Calculated properties

Compound; Symmetry; Case; Method; Atomic volume [Å³ per atom]; experiment
TaMo3S8; #44; -; r²SCAN+D3(BJ); 18.2; -
SnReS3Se; #156; under biaxial strain of +1.5% in the (0001) plane; optB88-vdW; 22.0; -
Pt2Ni2GeSi3; #6; -; DFT-PBE; 14.2; -
ZrSi2O6; #21; P = 3 GPa; DFT (r2SCAN); 16.6; -
elpasolite Rb2KVF6; -; -1.2% uniaxial strain parallel to [111]; DFT-PBE; 17.8; unstrained Rb2KVF6 (Fm-3m): volume = 17.36 Å³/atom (diffraction)
Hf3Zr2N5; #166; under biaxial strain of -0.5% in the (0001) plane; vdW-DF-C09; 11.6; -
MgO; -; -; rSCAN; 9.2; volume = 9.34 Å³/atom (300 K, diffraction)
Ru7Rh2Pt5; #156; under biaxial strain of +2.4% in the (10-10) plane; DFT-PBEsol; 14.4; -
HfSnPtSe6; P3m1; -1% uniaxial strain along [1-100]; SevenNet-0+D3(BJ) (machine-learned potential); 23.4; -
CaTaNb2O6; Amm2; -; DFT-PBEsol; 12.4; -
CdHgS2; #160; -0.5% uniaxial strain parallel to [11-20]; Stillinger-Weber (force field); 24.9; -
Pb2HfTiO6; #123; -; DFT (r2SCAN); 13.2; -